According to r²SCAN, triclinic Ti5Li11O16 in P-1 (remark: the magnetic order is undecided) has a maximum atomic magnetic moment μ_max of 0.38 μ_B, a spontaneous magnetization of 0.04 T and a lowest energy among non-FM spin configurations, referenced to FM of 0.0 meV per magnetic atom.

At the r2SCAN+rVV10 level, the (110) surface plane of cubic lanthanum aluminate (remark: about 1.5 eV less on a face of like energy; the crystal distorts in a learned potential) shows an ionisation energy I at the semilocal level of 6.77 eV and a semilocal electron affinity χ = E_vac − EC of 2.78 eV.

At the r²SCAN level, orthorhombic BeZnTe2 in Pna21 shows a volume per atom of 25.4 Å3/atom.

According to r2SCAN+rVV10, triclinic UY7Tl4Cl28 in P1 has a volume per atom of 27.4 Å3/atom.

At the r²SCAN level, monoclinic Ti2ZrSc2C4 in C2/m shows a volume per atom of 13.2 Å3/atom.

At the HSE level, cubic Ti4Pd3CaO12 in Im-3 shows a computed minimum direct band gap of 2.14 eV.

As measured, MnWO4 (P2/c) has a bulk modulus of 131 GPa (single crystal, high-pressure single-crystal diffraction of Macavei and Schulz). At the r²SCAN level, hübnerite (manganese tungstate) shows a K0 of 139 GPa.

At the r²SCAN level, orthorhombic Re2MgN4 in Pbcn (elements: metals) shows a lowest formation energy of an AB + BA antisite defect pair of 7.71 eV.

At the r²SCAN level, tetragonal RuTa4 in I4/m shows a mean energy for a set of vacant lattice sites of 3.20 eV.

According to r²SCAN, hydrogen in an interstitial position in Heusler InHfAu2 has an interstitial hydrogen binding energy of -1.18 eV, a relaxation volume of one H interstitial of 4.9 Å^3 and a change in total magnetic moment of the cell on adding one H atom of 0.00 μ_B.

At the GGA-PBEsol level, TiGe in Pnma shows a volume per atom of 15.6 Å3/atom.

At the r²SCAN level, cubic ReHf15C16 in Im-3m shows a ΔHf of -0.97 eV per atom.

At the r²SCAN level, orthorhombic MgZnAlO5B in Pbam shows a ΔHf of -2.69 eV per atom.

At the r2SCAN+rVV10 level, Zn11Se10Cl2 in P-4m2 shows a modulus of rigidity of 24 GPa and an elastic modulus (E) of 63 GPa.

At the r²SCAN level, tetragonal Cu2Pd5La in I4/mmm shows a K0 of 136 GPa.

According to r²SCAN, cubic Tc7Np4Ge6 in Im-3m has a maximum atomic magnetic moment μ_max of 2.88 μ_B, a spontaneous magnetization of 0.32 T, an absolute spin polarisation at the Fermi level of 44 % and a lowest energy among non-FM spin configurations, referenced to FM of 67 meV per magnetic atom.